Heusler SnMnCu2, uudd state | DFT-LDA | largest atomic spin magnetic moment 3.248 μB [experimental value: SnMnCu2 (Heusler, Fm-3m): ordered moment 4.1 μB (for Mn)]
CdSnZn2Te4 in C2/m | MACE-MPA-0 (machine-learned potential) | incompressibility 45 GPa
Al2NiCo in Pmma, biaxially strained by -1% in the (010) plane | r2SCAN meta-GGA | atomic volume 11 Å^3/atom
Ti2MgC in R-3m | SevenNet-0 (machine-learned potential) | elastic constant C44 23.30 GPa | Poisson's ratio (Voigt–Reuss–Hill average) 0.306 | polycrystalline longitudinal elastic wave velocity vl 6.098 km s⁻¹ | polycrystalline shear wave velocity 3.224 km s⁻¹ | θD from elastic constants 430.6 K
ZrV2SnSe8 in P-3m1, spins ferromagnetic | rev-vdW-DF2 | a-axis lattice constant 3.639 angstrom | c-axis length 23.81 angstrom | crystallographic density Dx 5.737 g/cc | average nearest-neighbor distance 2.614 angstrom
Pt2K4Te3Se in Cm, biaxially strained by +0.8% in the (100) plane | HSE06 hybrid DFT | calculated direct band gap 1.997 eV
scheelite yttrium niobate, at a pressure of 4 GPa | HSE06 hybrid DFT | calculated band gap Eg 5.6 eV [experimental value: YNbO4 (monoclinic fergusonite, C2/c) at ambient pressure: band gap 4.56 eV (powder, 300 K, diffuse reflectance)]
AgNi6Ir in P4/mmm | r2SCAN meta-GGA | ΔEf 0.1 eV atom⁻¹
Sn2NbSSe5 in P3m1 | r2SCAN+rVV10 | N(E) within ~0.2 eV of EF 0.275 states/eV per atom
C18H10Cl2O2Te2 in P21/c | HSE06+D3 | crystallographic density Dx 2.252 g/cc | average nearest-neighbor distance 1.284 angstrom | a-axis lattice constant 4.305 angstrom | lattice parameter b 17.56 angstrom | c-axis length 11.40 angstrom | β angle of the conventional unit cell 90.77 deg
C6Cl2N2S4 in P2_1/c, at a pressure of 4 GPa | DFT-LDA (remark: doubtful) | directionally averaged hole effective mass (harmonic mean) 1.412 mₑ
Ta6W5Ru in Immm | MACE-MPA-0 (machine-learned potential) | ΔEf -0.2 eV atom⁻¹
La2Mg5Si3 in P4mm | DFT (PBEsol) | N(E) within ~0.2 eV of EF 0.417 states/eV per atom
Na2GaI3 in C2/m, C2/m order | M05-2X | calculated band gap Eg 5.9 eV
CrPt4Ag3 in I4/mmm | DFT (PBEsol) | ΔEf 0.0 eV atom⁻¹
V2O in P-3m1 | r2SCAN meta-GGA | crystallographic density Dx 6.248 g/cc | average nearest-neighbor distance 2.076 angstrom | a-axis lattice constant 2.679 angstrom | average distance from the V site to its 3 nearest neighbors 2.076 angstrom
Sn2Ni3Co in P-3m1, biaxially strained by -2.4% in the (0001) plane | r2SCAN meta-GGA | N(E) within ~0.2 eV of EF 0.628 states/eV per atom | elastic strain energy 20.79 meV per atom | direction-averaged in-plane stress σip (positive for tension) -10.60 GPa
trigonal Se in P3121, +3% shear strain between [11-20] and [0001] | HSE06+D3 | onset energy of strong light absorption (abs. coeff. 10/μm) 2.624 eV | reflectance (589 nm) 24.33 % | real part of the complex refractive index at 589 nm 2.947 | k (589 nm) 0.001 | real part of the complex refractive index at 193 nm 1.896 | k (193 nm) 0.964 [experimental value: unstrained Se (P3121): refractive index 2.98 (at 488 nm, in the basal plane)]
CrLiRb2I6 in P-3m1 | MACE-MPA-0 (machine-learned potential) | atomic volume 40 Å^3/atom
AgCo2S4 in Fd-3m, at a pressure of 7.5 GPa | r2SCAN meta-GGA | N(E) within ~0.4 eV of EF 0.441 states/eV per atom
Ag2HgSiSTe3 in Cm | DFT-LDA | electron effective mass 0.11 mₑ
CSe2 in Pbcn, at 2 GPa | rVV10 | ΔH relative to P42/mnm -20.49 meV per atom
TiReSTe3 in P3m1 | r2SCAN+rVV10 | N(E) within ~0.2 eV of EF 0.560 states/eV per atom
C22H8S6 in P-1, at a pressure of 1 GPa | PBEsol+D3(BJ) | directionally averaged hole effective mass (harmonic mean) 2.530 mₑ
IrSi4O10 in P4/ncc | vdW-DF2 | net spin moment 0.2 μ_B/atom
CaTiH4 in R-3m | r2SCAN meta-GGA | incompressibility 83 GPa
AuSb in P2_1/m | r2SCAN meta-GGA | N(E) within ~0.2 eV of EF 0.403 states/eV per atom | Fermi-surface average of vF 10.98 10⁵ m/s
C7H4Cl2O in P2_1 | DFT-LDA | calculated direct band gap 2.673 eV
C10H14O4Pt in P-1, at a pressure of 6 GPa | rVV10 | atomic volume 7 Å^3/atom [experimental value: C10H14O4Pt (P-1) at ambient pressure: volume 9.54 Å³/atom (200 K, diffraction)]
In4Ga3AlAs8 in P-4m2, +3% uniaxial strain along [110] | DFT-LDA | calculated band gap Eg 0.0 eV
H4MnAs3NS6 in R3 | HISS | largest atomic spin magnetic moment 4.600 μB
Zn2Hg4S3Te3 in P3m1, at a pressure of 3 GPa | SevenNet-0 (machine-learned potential) | atomic volume 28 Å^3/atom